alpha-bismuth triborate (C2, monoclinic) by DFT-PBEsol => shear modulus (Hill average) 25.86 GPa, Young's modulus (Hill average) 65.10 GPa, Poisson's ratio (Hill average) 0.259, longitudinal speed of sound in a polycrystal 4.053 km/s, transverse speed of sound in a polycrystal 2.313 km/s
CaYSe2 (P4/mmm) by optB88-vdW => energy of formation -2.1 eV/atom
Ba2MgIn3 (Cm, monoclinic), at 0.5 GPa by DFT-PBEsol => volume 31 Å³/atom
Li2SiS3 (Cmc21, orthorhombic), at 6 GPa by DFT-r2SCAN => volume 17 Å³/atom
ordered Zr0.5Ti0.5GeO4 (I-4, tetragonal) by r2SCAN+D3(BJ)-ATM => mean electronic relative permittivity 5.264, long-wavelength refractive index (mean over directions) 2.294, birefringence (extraordinary less ordinary index) -0.092
YTiAu2Ge2 (P3m1) by MACE-MPA-0 (machine-learned potential) => energy of formation -0.6 eV/atom
Al4SeS3Cl4 (P3m1) by DFT (LDA) (remark: doubtful) => mean electron mass 0.36 m_e
SrCo2Al9 (P6/mmm, hexagonal) by rMS-RPBEl => volume 18 Å³/atom
zabuyelite (lithium carbonate) by r2SCAN+rVV10 => volume 9 Å³/atom; vs experiment: volume 9.74 Å³/atom (diffraction)
TiSi2S6 (P-31m, trigonal) by vdW-DF2 => energy of formation -0.8 eV/atom
Ga2Al2BAs5 (R3m) by DFT-PBEsol => elastic constant C44 39.78 GPa, Poisson's ratio (Hill average) 0.259, Vickers hardness (empirical estimate) 6.675 GPa, longitudinal speed of sound in a polycrystal 5.442 km/s, transverse speed of sound in a polycrystal 3.102 km/s, elastic Debye temperature 372.5 K
Ta2WO8 (Cm, monoclinic) by DFT-r2SCAN => density 7.357 g/cm³, mean distance to the nearest neighbour 1.872 Å, lattice constant a 20.61 Å, lattice constant b 3.794 Å, β of the conventional cell 90.24 °, mean distance from the Ta site to its 5 nearest neighbours 1.949 Å
LiGaSn2O6 (R3, rhombohedral) by SevenNet-0+D3(BJ) (machine-learned potential) => shear modulus (Hill average) 71.41 GPa, Young's modulus (Hill average) 183.6 GPa, elastic constant C11 255.5 GPa, elastic constant C12 111.8 GPa, elastic constant C13 87.89 GPa, elastic constant C33 211.0 GPa
Si7C (Amm2), +3.38% shear strain between [100] and [001] by GFN1-xTB (tight binding) (remark: doubtful: this method may have relaxed the cell to another structure than the given one; without LO-TO splitting) => top optical phonon 511 cm-1
ZnCdHgAsI3 (Pm, monoclinic) by DFT-r2SCAN => energy of formation -0.6 eV/atom
ZrPtS3Te (P3m1) by rVV10 => volume 23 Å³/atom
Zr2InN (P63/mmc, hexagonal), +1.5% [0001] uniaxial strain, lateral dimensions fixed by DFT-r2SCAN => density of states within about 0.2 eV of the Fermi level 0.404 states/eV per atom, energy relative to the unstrained cell 2.846 meV/atom, uniaxial stress, positive in tension 3.345 GPa
CsKTe (R-3m, rhombohedral) by TASK => mean electron mass 0.39 m_e
Ta4Mo5 (P-3m1, trigonal) by rSCAN => density of states within about 0.2 eV of the Fermi level 0.548 states/eV per atom
OsPt5 (Cmmm) by DFT (LDA) => density of states within about 0.2 eV of the Fermi level 1.320 states/eV per atom
SnGe13 (I-4m2) by PET-OMat-S (machine-learned potential) (remark: without LO-TO splitting) => top optical phonon 272 cm-1
WPt2In (P4/mmm, tetragonal) by DFT-r2SCAN => density of states within about 0.2 eV of the Fermi level 0.582 states/eV per atom, Drude plasma energy (mean over directions) 5.642 eV, Drude plasma energy (in the basal plane) 5.633 eV, Drude plasma energy (along c) 5.658 eV, resistivity times mean free path, ρλ (mean over directions) 10.86 10⁻¹⁶ Ω m², resistivity times mean free path, ρλ (in the basal plane) 10.92 10⁻¹⁶ Ω m²
SrPbSO6 (P312, trigonal) by DFT-r2SCAN => volume 13 Å³/atom
Sr3Ga3Ge2SbO14 (P321, trigonal), (0001)-plane biaxial strain: -1.5% by r2SCAN+D3(BJ) => calculated band gap 4.1 eV